compound & symmetry & case & method & remark & result & observed \\
\hline
Au2TiF6 & P-31m & - & GGA-PBEsol & - & calculated VBM–CBM gap 0.57 eV & - \\
LuAgMo₂O₈ & P3̄m1 & - & GGA-PBEsol & - & E_f -2.10 eV per atom & - \\
Fe₄IrCoGe₂ & P4̄m2 & - & MACE-MPA-0 (machine-learned potential) & - & elastic constant C44 110.0 GPa; isotropic Poisson ratio (VRH) 0.348; polycrystalline longitudinal elastic wave velocity v_l 5.367 km/s; transverse elastic wave velocity in the polycrystal 2.592 km/s; Debye temperature (elastic) 373.5 K & - \\
ZrPt₆Ag & P4/mmm & - & PET-OMat-S (machine-learned potential) & without LO-TO splitting & top zone-centre optical mode 192 cm^-1 & - \\
Sr2LaFe3O9 & P-3m1 & +0.5% biaxial strain in the (0001) plane & HSE06 & - & total magnetic moment per atom 0.87 μ_B/atom & - \\
CH₄N₂Se & Pmc2₁ & under +1.8% shear between [100] and [001] & HISS & - & electron effective mass m* 1.62 m_e & - \\
SrPdFeP₂ & F222 & keeping the SrPdFeAs₂ lattice & GGA-PBEsol & - & avg. NN distance r_NN 2.569 Å; ⟨d⟩ from the P site to its 4 NNs 2.371 Å & - \\
Ni₃Pd₂CuSn₂ & Pm & - & HSE06 & - & calculated VBM–CBM gap 0.00 eV & - \\
Cs₂PdH₆ & Fm3̄m & - & HSE06 & - & mean atomic volume 20.5 Å³/atom & - \\
C2H5N3O3 & Cc & at 4 GPa & LDA & doubtful & electron effective mass m* 2.16 m_e & - \\
Ta2SnO6 & C2/c & +1% uniaxial strain along [010] & PET-OMAD-S+D3(BJ) (machine-learned potential) & - & total energy per atom referenced to zero strain 0.575 meV atom⁻¹; uniaxial stress (+ tensile, − compressive) 1.450 GPa & - \\
melilite-type Sr₂MnGe₂OS₆ & - & FM state & GGA-PBEsol & - & maximum local spin moment 4.093 μ_B & - \\
C₁₀H₆O₆ & C2/c & under 3 GPa pressure & HSE06+D3 & - & a 12.41 Å; lattice constant b 6.379 Å; unit cell dimension c 9.853 Å; density 1.909 g/cc; avg. NN distance r_NN 1.169 Å; minimum first-shell coordination distance d_min of H 1.014 Å & C10H6O6 (C2/c): a = 13.226, b = 6.747, c = 10.358 Å (296 K, X-ray diffraction, on the paper's own axes) \\
Na₃BrI₂ & Imm2 & - & GGA-PBEsol & - & density 2.736 g/cc; avg. NN distance r_NN 2.908 Å; a 4.871 Å; lattice constant b 14.69 Å; unit cell dimension c 6.832 Å; ⟨d⟩ from the Na site to its 4 NNs 2.984 Å & - \\
Hf₃Co₂Ga₃ & P6̄2m & - & PET-OMat-S (machine-learned potential) & - & E_f -0.50 eV per atom & - \\
Sn2HfO4 & P42/mbc & - & HSE06 & - & mean atomic volume 17.3 Å³/atom & - \\